Computed values

BaFe2ZrO6 (P4/mmm, tetragonal)
functional: GGA-PBEsol
density of states within about 0.2 eV of the Fermi energy: 0.521 states/eV per atom
degree of spin polarisation around E_F: -62.35 %
largest on-site spin moment: 2.232 μ_B

CsCrI3 (cesium chromium triiodide) (P6_3/mmc, hexagonal)
functional: GGA-PBEsol
atomic volume: 37 A^3/atom

MoTaN2 (P4/mmm, tetragonal)
functional: r2SCAN+rVV10
theoretical E_g: 0.0 eV

In4SrP2 (R-3m, rhombohedral), in the Li4SrP2 lattice
functional: GGA-PBEsol
density of states within about 0.2 eV of the Fermi energy: 0.676 states/eV per atom

alpha-calcium digermanide
functional: PET-OMat-S (machine-learned potential)
G_VRH: 35.40 GPa
Hill-averaged Young's modulus: 85.61 GPa
total-energy difference E − E_R-3m: 6.21 meV atom⁻¹
VRH Poisson's ratio: 0.209
longitudinal sound velocity v_l (polycrystalline): 4.757 km s⁻¹
polycrystalline transverse sound velocity: 2.885 km s⁻¹

InAlSb2 (P3m1), +2% uniaxial strain along [11-20], other dimensions held
functional: r²SCAN
average nearest-neighbour interatomic distance: 2.730 Å
shortest In–X distance (X in the first shell): 2.807 Å
distance from In to its farthest first-shell neighbor: 2.852 Å

ZrMoN2 (R-3m, rhombohedral)
functional: GGA-PBE
remark: doubtful: it includes the strain energy of another functional's geometry
E_form: -0.9 eV atom⁻¹

CoAl (P213), +3% biaxial strain in the (111) plane
functional: GGA-PBE
density of states within about 0.2 eV of the Fermi energy: 0.855 states/eV per atom

PbCdSSe (Amm2, orthorhombic)
functional: rev-vdW-DF2
E_form: -0.4 eV atom⁻¹

TiWO5 (Pmn2_1, orthorhombic), (001)-plane biaxial strain: +1.2%
functional: r²SCAN
E(ε) − E(0): 2.832 meV atom⁻¹
mean biaxial stress (tension positive): 3.041 GPa

TlIn2P3 (P3m1, trigonal)
functional: r²SCAN
m_h* (harmonic average over directions): 0.073 m_0

GeSb2Se4 (I-4m2, tetragonal)
functional: rVV10
a-axis length: 5.799 Å
cell parameter along the c axis: 11.45 Å
volumetric mass density: 5.452 g/cm³
average nearest-neighbour interatomic distance: 2.871 Å
d_min(Ge–any atom): 2.835 Å

SrNi2As2 (P4/nmm)
functional: GGA-PBEsol
atomic volume: 17 A^3/atom

BaSnF6 (barium hexafluorostannate) (R-3, rhombohedral)
functional: GGA-PBEsol
theoretical minimum direct energy gap: 5.865 eV

ZrTiN2 (Cmmm, orthorhombic)
functional: GGA-PBEsol
atomic volume: 11 A^3/atom

MgCdTe2 (P-4m2, tetragonal)
functional: GGA-PBEsol
remark: without LO-TO splitting
maximum zone-center phonon frequency (no LO-TO splitting): 255 1/cm

orthorhombic tungsten phosphide, +0.5% uniaxial strain parallel to [100]
functional: LDA
density of states within about 0.2 eV of the Fermi energy: 0.424 states/eV per atom

AgSbF2Br2 (Pmn21)
functional: PET-MAD-S 1.6+D3(BJ) (machine-learned potential)
remark: doubtful: it relaxed to a cell whose proportions differ from the given one's by over 8%
E_form: -1.4 eV atom⁻¹

KYCo2O6 (P4/mmm, tetragonal)
functional: GGA-PBEsol
magnetic moment per atom: 0.4 μ_B/atom

Cs2Pb2Cl3Br3 (P4mm, tetragonal), P = 2 GPa
functional: r2SCAN+D3(BJ)
theoretical E_g: 2.3 eV
measured: CsPbBr1.5Cl1.5 (alloy, Pnma) at ambient pressure: band gap = 2.72 eV

W2SnS6 (P3m1, trigonal), under +2.25% shear between [1-100] and [11-20]
functional: PBE+D3(BJ)
average nearest-neighbour interatomic distance: 2.456 Å
shortest S–X distance (X in the first shell): 2.428 Å
distance from S to its farthest first-shell neighbor: 2.536 Å

HfTaSi3Ge (Cm, monoclinic)
functional: r²SCAN
density of states within about 0.4 eV of the Fermi energy: 0.375 states/eV per atom

Pb2TiSnO6 (P4/mmm, tetragonal)
functional: LDA
remark: without LO-TO splitting
maximum zone-center phonon frequency (no LO-TO splitting): 798 1/cm

Li2NbOsO6 (R-3, rhombohedral)
functional: GGA-PBEsol
density of states within about 0.2 eV of the Fermi energy: 0.464 states/eV per atom
degree of spin polarisation around E_F: 45.06 %

ScGe2SbSe5 (P3m1, trigonal), (0001)-plane biaxial strain: -0.75%
functional: r2SCANh
theoretical E_g: 1.1 eV

LaLuAl2O6 (I-42m), +2% biaxial strain in the (001) plane
functional: r²SCAN
a-axis length: 5.362 Å
cell parameter along the c axis: 7.421 Å
volumetric mass density: 7.221 g/cm³
average nearest-neighbour interatomic distance: 1.995 Å
shortest La–X distance (X in the first shell): 2.473 Å
distance from La to its farthest first-shell neighbor: 2.882 Å

B2 TiRu (Pm-3m, cubic)
functional: GGA-PBE
a-axis length: 3.081 Å
volumetric mass density: 8.457 g/cm³
average nearest-neighbour interatomic distance: 2.668 Å
shortest Ru–X distance (X in the first shell): 2.668 Å
distance from Ru to its farthest first-shell neighbor: 2.668 Å
measured: a = 3.06 Å

Bi2TeSe (P3m1, trigonal), (0001)-plane biaxial strain: +0.75%
functional: MACE-MPA-0+D3(BJ) (machine-learned potential)
atomic volume: 32 A^3/atom

LiPdCu (Imma), on the lattice of LiAuCu
functional: GGA-PBEsol
density of states within about 0.2 eV of the Fermi energy: 0.310 states/eV per atom

Sr2ZrPbO6 (P4/mmm), on the lattice of Ba2ZrPbO6
functional: PET-OMat-S (machine-learned potential)
remark: without LO-TO splitting
maximum zone-center phonon frequency (no LO-TO splitting): 689 1/cm

CuScHfTiO6 (R3)
functional: GGA-PBE
theoretical minimum direct energy gap: 1.280 eV

Hf2MoN3 (P-3m1, trigonal), (0001)-plane biaxial strain: +1.2%
functional: GGA-PBE
theoretical E_g: 0.0 eV